With WC, we obtain for NaLi2S3 (Amm2, orthorhombic) (remark: doubtful: it includes the strain energy of another functional's geometry) a ΔH_f of -0.88 eV atom⁻¹.
With DFT-PBE, we obtain for InSb (indium antimonide) (uniaxial strain ε = +1.2% along [111]) an atomic volume of 36.8 Å3/atom. In the lab, unstrained InSb (F-43m) shows a volume of 33.98 Å³/atom (diffraction).
Calculations on L10 CuAu with PET-MAD-S 1.6 (machine-learned potential) yield a lowest Γ-point phonon frequency excluding acoustic modes (imaginary reported as negative) of 142.7 cm^-1.
With MACE-MPA-0 (machine-learned potential), we obtain for Sr3CuFe2O6 (P4/mmm, tetragonal) (uniaxial strain ε = +2.25% along [100]) a strain energy of 3.008 meV/atom and a σ (uniaxial, tension positive) of 2.968 GPa.